DFT results

crystal	space group	system	measured	theory	remark	result
trigonal Nb<sub>2</sub>BaCsS<sub>6</sub>	P-3m1, No. 164	-	-	GGA-PBEsol	-	energy of formation -1.3 eV/atom
hexagonal Ge<sub>2</sub>Sb<sub>2</sub>Te<sub>5</sub>	-	-	density 6.35 g/cm³ (trigonal, single crystal, X-ray density)	rev-vdW-DF2	-	density 6.17 g/cm³; states at Fermi level 0.02 per eV per atom
tetragonal PdFeTl<sub>2</sub>F<sub>6</sub>	P4/mmm, No. 123	-	-	r2SCAN+U	-	volume 15 Å³/atom
cubic Rh<sub>4</sub>InLiO<sub>8</sub>	F-43m, No. 216	-	-	r²SCAN	-	volume 12 Å³/atom
rhombohedral Be<sub>2</sub>NiCo	R-3m, No. 166	-	-	r²SCAN	the magnetic order is undecided	net moment 0.0 μB/atom
Tb3Ga	I-42m	no spin	-	r²SCAN	-	density 8.04 g/cm³; states at Fermi level 1.451 per eV per atom
stibioclaudetite (SbAsO<sub>3</sub>)	-	-	-	r2SCAN+D4	-	share of Sb s in the valence edge 8 %
tetragonal SnRhBa	P4/nmm, No. 129	-	-	r²SCAN	-	volume 29 Å³/atom
orthorhombic VCuS<sub>3</sub>	Pnma, No. 62	-	-	r²SCAN	-	shear modulus 25 GPa; Young's modulus 64 GPa
orthorhombic BeFe<sub>2</sub>SO<sub>4</sub>F<sub>4</sub>	Amm2, No. 38	-	-	r2SCAN+U	-	lead of parallel spins over the best other order -3.1 meV per magnetic atom
rhombohedral Na<sub>3</sub>OCl	R-3, No. 148	-	-	r²SCAN	-	net moment 0.0 μB/atom
RbKCu2F6	I422	-	-	r²SCAN	-	largest atomic moment 0.72 μB; magnetisation 0.00 T; lead of parallel spins over the best other order -55 meV per magnetic atom
orthorhombic MnZn<sub>3</sub>O<sub>4</sub>	Pmc2<sub>1</sub>, No. 26	-	-	r2SCAN+U+rVV10	-	energy of formation -1.8 eV/atom
BaCu	P63/mmc	-	-	r²SCAN	-	density 4.65 g/cm³; cohesive energy 3.01 eV/atom; states at Fermi level 0.525 per eV per atom
tetragonal ZnBaSi	P4/nmm, No. 129	-	ZnBaSi (P63/mmc): volume 26.90 Å³/atom (diffraction)	r²SCAN	-	volume 26 Å³/atom
NaAcTl2	Fm-3m	-	-	r2SCAN+rVV10	-	bulk modulus 39 GPa
monoclinic MnKRb<sub>4</sub>S<sub>4</sub>	C2/c, No. 15	-	-	GGA-PBE	-	largest atomic moment 3.27 μB; magnetisation 0.00 T; lead of parallel spins over the best other order -4.1 meV per magnetic atom
BaSrTh2O6	P21/m	-	-	r²SCAN	-	volume 18 Å³/atom
trigonal LuLiS<sub>2</sub>	P-3m1, No. 164	-	-	HSE	-	calculated band gap 2.9 eV
monoclinic TeCl	C2/m, No. 12	-	-	r2SCAN+D4	-	volume 30 Å³/atom
tetragonal Fe<sub>2</sub>Ba<sub>4</sub>S<sub>4</sub>I<sub>5</sub>	I4/m, No. 87	-	-	GGA-PBE	-	net moment 0.1 μB/atom
Sr7Pt3	P63mc	-	Sr7Pt3 (Pnma): volume 34.24 Å³/atom (diffraction)	GGA-PBE	-	volume 35 Å³/atom
orthorhombic NiZnF<sub>4</sub>	Cmmm, No. 65	-	-	r²SCAN	-	density 4.90 g/cm³; energy above competing phases 4 meV/atom; cohesive energy 4.03 eV/atom
B3O4NH2	C2	-	-	HSE	-	energy of formation -1.8 eV/atom